First-principles data

As measured, unstrained Se2W (P63/mmc) has a volume of 20.26 Å³/atom (diffraction). At the GFN1-xTB (tight binding) level, 2H-Se$_{2}$W (-4.5% axial strain in the [0001] direction) shows a volume of 18 Å³ per atom.

At the DFT (LDA) level, an isolated sheet of SeSn (isotropic in-plane strain of +2.4%) shows an ionization potential of 4.8 eV.

According to PBE+D3, orthorhombic AlAsInN (#25) ((001) in-plane biaxial strain of +1.5%, no out-of-plane cell relaxation) (remark: doubtful: the k-mesh, or the interpolation on it, may be too coarse) has a density of states within about 0.2 eV of the Fermi level of 0.278 states/eV per atom.

According to revPBE, an isolated sheet of Cl$_{2}$I$_{2}$MnPb (remark: doubtful) has a mean electron effective mass of 2.19 electron masses.